First-principles data

tetragonal TiBaO₃ in P4mm, tetragonal, +1% uniaxial strain along [100] | r2SCAN meta-GGA | frequency of the lowest Γ-point optical mode (negative values denote imaginary frequencies) -188.2 cm^-1
SnGeSi₄ in P3m1, trigonal, +1.5% uniaxial strain along [1-100] | DFT-LDA | frequency of the lowest Γ-point optical mode (negative values denote imaginary frequencies) 61.68 cm^-1
CuAu-ordered In₀.₅Ga₀.₅Sb | GGA-PBE | frequency of the lowest Γ-point optical mode (negative values denote imaginary frequencies) 42.83 cm^-1
2H-WSe₂ in P6₃/mmc, hexagonal | GFN1-xTB (tight binding) | frequency of the lowest Γ-point optical mode (negative values denote imaginary frequencies) 23.75 cm^-1
C in Fd-3m, +3% biaxial strain in the (110) plane, other dimensions held | PET-OMat-S+D3(BJ) (machine-learned potential) | frequency of the lowest Γ-point optical mode (negative values denote imaginary frequencies) 1160 cm^-1
SnSSe, 2D form | MACE-MPA-0 (machine-learned potential) | frequency of the lowest Γ-point optical mode (negative values denote imaginary frequencies) -52.33 cm^-1
HfTeO₄ in Cmmm, orthorhombic | GGA-PBEsol | frequency of the lowest Γ-point optical mode (negative values denote imaginary frequencies) -216.7 cm^-1
W-Ru-Ir-Co compound WRuIrCo in Pmmm, orthorhombic, +0.75% uniaxial strain along [100] | optB88-vdW | frequency of the lowest Γ-point optical mode (negative values denote imaginary frequencies) 85.03 cm^-1
In-Bi compound InBi in P6₃mc, hexagonal | r2SCAN meta-GGA | frequency of the lowest Γ-point optical mode (negative values denote imaginary frequencies) 20.73 cm^-1
ordered Cd₀.₂₅Zn₀.₇₅O in P4/mmm, tetragonal | MACE-MPA-0 (machine-learned potential) | frequency of the lowest Γ-point optical mode (negative values denote imaginary frequencies) 46.76 cm^-1
GaAlNP in P3m1, +1% biaxial strain in the (0001) plane | PET-OMAD-S+D3(BJ) (machine-learned potential) | frequency of the lowest Γ-point optical mode (negative values denote imaginary frequencies) 107.5 cm^-1
sodium bismuth titanium oxide NaBiTi₂O₆ in P4mm, tetragonal | MACE-MPA-0+D3(BJ) (machine-learned potential) (remark: doubtful: it relaxed to a cell whose proportions differ from the given one's by over 8%) | frequency of the lowest Γ-point optical mode (negative values denote imaginary frequencies) 63.20 cm^-1
ordered Ta₀.₂Nb₀.₈P in Amm2, orthorhombic | PET-OMat-S (machine-learned potential) | frequency of the lowest Γ-point optical mode (negative values denote imaginary frequencies) 68.79 cm^-1
Pd-Pt-Ni compound PdPtNi₆ in P4/mmm, tetragonal | EAM (force field) | frequency of the lowest Γ-point optical mode (negative values denote imaginary frequencies) 105.5 cm^-1
Nb-Cu compound Nb₇Cu₆ in R-3m, rhombohedral | SevenNet-0 (machine-learned potential) | frequency of the lowest Γ-point optical mode (negative values denote imaginary frequencies) 63.54 cm^-1
cubic perovskite MoBaO₃, +3% biaxial strain in the (110) plane, other dimensions held | GGA-PBEsol | frequency of the lowest Γ-point optical mode (negative values denote imaginary frequencies) 108.3 cm^-1
Zr-Ti compound ZrTi₂ in P6/mmm, hexagonal, +0.5% biaxial strain in the (0001) plane | GGA-PBEsol | frequency of the lowest Γ-point optical mode (negative values denote imaginary frequencies) 105.5 cm^-1
titanium oxide TiO₂ in P4₂/mnm, tetragonal, on the lattice of SnO2 | PET-OMat-S (machine-learned potential) | frequency of the lowest Γ-point optical mode (negative values denote imaginary frequencies) -345.4 cm^-1
ordered In₀.₅Ga₀.₅As₀.₅Sb₀.₅ in R3m, rhombohedral, +3.6% biaxial strain in the (0001) plane, other dimensions held | MACE-MPA-0 (machine-learned potential) | frequency of the lowest Γ-point optical mode (negative values denote imaginary frequencies) 49.59 cm^-1
ordered Ba₀.₅Ca₀.₅O in P-6m2, hexagonal | GGA-PBE | frequency of the lowest Γ-point optical mode (negative values denote imaginary frequencies) 113.5 cm^-1
ordered Ga₀.₅Al₀.₅N in P3m1, trigonal | GGA-PBE | frequency of the lowest Γ-point optical mode (negative values denote imaginary frequencies) 88.53 cm^-1 | average electronic part of the relative permittivity 5.209 | zero-frequency electronic refractive index (directional average) 2.282 | optical birefringence (extraordinary minus ordinary) 0.037 [measured: Ga0.5Al0.5N (alloy, P63mc): electronic permittivity = 4.4 (film, in the basal plane, infrared ellipsometry)]
wurtzite CdSe | r2SCAN meta-GGA | frequency of the lowest Γ-point optical mode (negative values denote imaginary frequencies) 33.97 cm^-1
WP in P-6m2, -1.5% biaxial strain in the (0001) plane | PET-OMat-S (machine-learned potential) | frequency of the lowest Γ-point optical mode (negative values denote imaginary frequencies) 368.6 cm^-1
sphalerite-type CdTe, +1.2% uniaxial strain along [001] | rSCAN | frequency of the lowest Γ-point optical mode (negative values denote imaginary frequencies) 135.7 cm^-1
VZn3 in Pm-3m, -4.5% biaxial strain in the (001) plane, other dimensions held | SevenNet-0 (machine-learned potential) | frequency of the lowest Γ-point optical mode (negative values denote imaginary frequencies) 151.0 cm^-1
ordered Mg₂Zr₀.₅Ti₀.₅O₄ in C2/m, monoclinic | MACE-MPA-0+D3(BJ) (machine-learned potential) | frequency of the lowest Γ-point optical mode (negative values denote imaginary frequencies) 60.16 cm^-1
Ta-Mo-Co-Ni compound TaMoCo₃Ni₃ in Pm, monoclinic | EAM (force field) | frequency of the lowest Γ-point optical mode (negative values denote imaginary frequencies) 64.16 cm^-1
ordered AlTe₀.₅Se₀.₂₅S₀.₂₅ in P3m1, trigonal | PBE+D3(BJ) | frequency of the lowest Γ-point optical mode (negative values denote imaginary frequencies) 23.29 cm^-1
InGa3As4 in Amm2, +4.5% biaxial strain in the (001) plane | r2SCAN meta-GGA | frequency of the lowest Γ-point optical mode (negative values denote imaginary frequencies) 57.14 cm^-1
potassium sodium gallium arsenide K₂NaGaAs₂ in Ibam, orthorhombic, -2% biaxial strain in the (001) plane | GGA-PBEsol | frequency of the lowest Γ-point optical mode (negative values denote imaginary frequencies) 73.43 cm^-1
theta-Al₂O₃ | PET-OMat-S+D3(BJ) (machine-learned potential) | frequency of the lowest Γ-point optical mode (negative values denote imaginary frequencies) 203.9 cm^-1
ordered W₀.₅Mo₀.₅Te₂ in P-6m2, hexagonal | PBEsol+D3(BJ) | frequency of the lowest Γ-point optical mode (negative values denote imaginary frequencies) 37.47 cm^-1